Simulation summary

r²SCAN+SOC predicts that Zr₂Ni₂Sn [Cmmm] (+1.5% biaxial strain in the (010) plane) has a cell volume per atom of 18 Å³/atom. Measurements on unstrained Zr2Ni2Sn (P4/mbm) find a volume of 17.05 Å³/atom (diffraction).
OFR2 predicts that YZr₃N₄ [Pm-3m] has a cell volume per atom of 12 Å³/atom.